Calculated properties

Calculations on Ca₄CrCo₂C₅ (No. 12) with r²SCAN yield an atomic volume of 16.2 Å³/atom.
With r²SCAN, we obtain for Ti₂VPt₅ (No. 72) an atomic volume of 15.1 Å³/atom.
Calculations on FeRuP₂ (No. 26) with r²SCAN yield an atomic volume of 12.4 Å³/atom.
Calculations on Ra₂U₂O₇ (No. 74) with r2SCAN+U yield an atomic volume of 18.0 Å³/atom.
With r²SCAN, we obtain for Mg₅Ag₂Ga₂ (No. 12) an atomic volume of 19.3 Å³/atom.
With r2SCAN+U, we obtain for manganese(III) arsenate (No. 62) an atomic volume of 12.6 Å³/atom. In the lab, MnAsO4 (P21/c) shows a volume of 11.89 Å³/atom (293 K, diffraction).
With r²SCAN, we obtain for Mg₂ScCr₃S₈ (No. 166) an atomic volume of 19.5 Å³/atom.
With r²SCAN, we obtain for Zn2GaAl9 (P4/mmm) an atomic volume of 15.8 Å³/atom.
With r2SCAN+U, we obtain for Rb₂PdPu₃O₁₂ (No. 148) an atomic volume of 17.6 Å³/atom.
Calculations on MgHfAuZn (No. 216) with r²SCAN yield an atomic volume of 17.8 Å³/atom.
With r2SCAN+rVV10, we obtain for Cs₄CeY₃S₈ (No. 166) an atomic volume of 29.4 Å³/atom.
Calculations on Sc₂AgAl₈ (No. 123) with r²SCAN yield an atomic volume of 17.5 Å³/atom.